Calculated properties

LaTbS3 [Pnma] | r2SCAN meta-GGA | cell volume per atom 24 Å3/atom
MoPd2Au [R-3m] | r2SCAN meta-GGA | cell volume per atom 16 Å3/atom
MnICl [No. 11] | r²SCAN+U+rVV10 | cell volume per atom 30 Å3/atom
NaTl₂AgI₄ [No. 10] | r²SCAN+rVV10 | cell volume per atom 35 Å3/atom
Ca₃PtGa₃Sn₂ [No. 189] | r2SCAN meta-GGA | cell volume per atom 22 Å3/atom
Au₅Ge [No. 5] | r2SCAN meta-GGA | cell volume per atom 18 Å3/atom
Tl2Cu2PaS4 [C2/m] | r2SCAN meta-GGA | cell volume per atom 23 Å3/atom
Ba₆Ga₂Sb [No. 71] | r2SCAN meta-GGA | cell volume per atom 43 Å3/atom
La₂TaIr₃Si₄ [No. 115] | r2SCAN meta-GGA | cell volume per atom 18 Å3/atom
HoPtGa [Pnma] | r2SCAN meta-GGA | cell volume per atom 19 Å3/atom
CsV₃O₆(SeO₃)₂ [No. 173] | r2SCAN meta-GGA | cell volume per atom 14 Å3/atom; vs measured: volume 14.33 Å³/atom (298 K, diffraction)
HfCo₄Ir [No. 216] | r2SCAN meta-GGA | cell volume per atom 13 Å3/atom
Ba₄EuPt₃O₁₂ [No. 12] | r2SCAN meta-GGA | cell volume per atom 15 Å3/atom
Cs₃TeO₄Cl [No. 215] | r²SCAN+rVV10 | cell volume per atom 29 Å3/atom
Pb₂CdPuO₆ [No. 12] | r²SCAN+U | cell volume per atom 16 Å3/atom
BaMnPuSe₄ [No. 11] | r²SCAN+rVV10 | cell volume per atom 27 Å3/atom